At the r2SCAN+U ΔSCF, scaled to measurement level, Sr6ZrO8 (Fm-3m) shows an estimated energy of Ce³⁺'s lowest 4f-5d absorption of 2.65 eV.
At the HSE06 level, CdZn$_2$S$_3$ (Cc) shows a theoretical band gap of 2.87 eV.
According to r2SCAN, neutral Va$_{O}$ in Ag$_4$Bi$_2$O$_5$ (Pnna) has a change of the net moment by a vacancy of 0.00 μB.
At the r2SCAN level, the (0001) surface of MnCoGe (P63mc) (remark: on the Mn side of (0001), N next to Mn, H to Co and Mn) shows a barrier to splitting adsorbed NH3 in r2SCAN of 0.95 eV, a barrier to splitting gaseous NH3 in r2SCAN of 0.05 eV and a transition-state energy for splitting NH3 in r2SCAN of 0.052 eV.
According to PBEsol, Nb$_2$Co$_3$Ge (P6$_3$/mmc) has a density of 9.44 g/cm³, an energy above competing phases of 18 meV/atom and a states at Fermi level of 1.11 per eV per atom.
According to r2SCAN, CaGdZn$_4$ (Imm2) has a magnetic moment of 0.00 μB/atom.
At the HSE06+D3 level, CsErCdTe$_3$ (Cmcm) (remark: 4f moments left out) shows a magnetic moment of 0.00 μB/atom.
At the HSE06 with spin-orbit coupling level, GeSiS4 (I-4) shows a theoretical band gap of 3.45 eV.
According to r2SCAN, the (010) surface of Al2SnO5 (Cmcm) has a surface energy of 1.37 J/m2.
At the r2SCAN+rVV10 level, CaY$_5$Bi$_6$ (C2/m) shows an elongation of the equilibrium shape of 1, a flatness of the equilibrium shape of 1.004, a mean surface energy of the equilibrium shape of 0.67 J/m², a formation energy of a 5 nm particle of -0.899 eV per atom and a sphericity of the equilibrium shape of 0.81.
At the r2SCAN level, MgCN$_2$ (R-3m) shows a volume of 10.8 Å³/atom.
According to r2SCAN, AgZn$_{16}$Si$_{15}$O$_{48}$ (P1) (remark: the magnetic order is undecided) has a magnetic moment of 0.01 μB/atom.
At the r2SCAN level, ordered Rb$_{1.5}$K$_{0.5}$O (C2/m) shows a magnetic moment of 0.00 μB/atom.
According to r2SCAN, Ti$_{16}$Cu$_{32}$H (Fmm2) (no spin) has a density of 7.38 g/cm³, a cohesive energy of 4.22 eV/atom and a states at Fermi level of 0.449 per eV per atom.
According to r2SCAN, the (30-1) surface of GaHf$_6$N$_3$ (P2$_1$/m) has a work function of 4.04 eV.
At the r2SCAN level, the (20-21) surface of Li$_2$CaPt$_3$ (P6/mmm) shows a surface energy of 1.13 J/m2.
According to r2SCAN+U, Y2MoO5 (Pnma) (remark: the magnetic order is undecided) has a largest atomic moment of 1.19 μB, a magnetisation of 0.26 T and a lead of parallel spins over the best other order of -1 meV per magnetic atom.
According to HSE06, half-Heusler TaRuSb has a theoretical band gap of 1.30 eV.
At the r2SCAN level, Li2CuO2 (C2/m) shows a magnetic moment of 0.00 μB/atom. Experimentally, Li2CuO2 (Immm) has a saturation moment per atom of 0.198 μB (single crystal, in a saturating field, 1.45 K, pulsed-field magnetization to 60 T).
At the r2SCAN level, the (110) surface of GaAlSe$_3$ (Cc) shows a surface energy of 0.45 J/m2.
According to r2SCAN, a dilute Sr solute in CoGe2 (Cmce) has a heat of solution of Sr of 0.90 eV, a heat of solution of Sr at saturation of 2.62 eV and a change of volume by one atom of Sr of 16.5 Å³.
At the r2SCAN+U level, Sr$_{12}$HgCo$_5$Si$_{12}$O$_{42}$ (P1) shows a bulk modulus of 94 GPa.
At the HSE06 level, Zn(SH)Br (P6$_3$mc) shows a theoretical band gap of 4.20 eV.
At the r2SCAN+rVV10 level, the (10-14) surface of YScS$_2$ (R-3m) shows a surface energy of 0.80 J/m2.
According to r2SCAN, hexagonal CaAl$_2$O$_4$ has a shear modulus of 46 GPa and a Young's modulus of 117 GPa.
At the r2SCAN+rVV10 level, SrPt$_3$Cu$_2$ (P6/mmm) shows an elongation of the equilibrium shape of 1.08, a flatness of the equilibrium shape of 1, a share of the equilibrium shape on its main form of face of 23 %, a mean surface energy of the equilibrium shape of 1.846 J/m², a formation energy of a 5 nm particle of -0.317 eV per atom and a sphericity of the equilibrium shape of 0.98.
At the BEEF-vdW, on RPBE's structures level, the (100) surface of BaAu$_4$Bi$_{12}$ (Im-3) shows an adsorption energy of H by BEEF-vdW of 0.13 eV, an adsorption energy of CO by BEEF-vdW of 0.01 eV and an adsorption energy of H less that of CO by BEEF-vdW of 0.12 eV.
According to r2SCAN, the (001) surface of CaZr$_2$Rh$_3$ (P4/mmm) has a surface energy of 1.00 J/m2.
According to r2SCAN+rVV10, rock-salt ScSb (Fm-3m) has a formation energy of -1.13 eV/atom. Experimentally, it has a formation enthalpy of -224 kJ/mol (298 K, direct synthesis calorimetry).
According to RPBE, the (111) surface of gamma′-TiCo$_3$ has an adsorption energy of O by RPBE of -0.99 eV.
At the r2SCAN level, the (114) surface of Pt$_4$Cu$_3$Al (I4/mmm) shows a work function of 5.17 eV.
According to r2SCAN, CuScSnS$_3$ (Cmc2$_1$) has a density of 4.39 g/cm³, an energy above competing phases of 31 meV/atom and a cohesive energy of 4.47 eV/atom.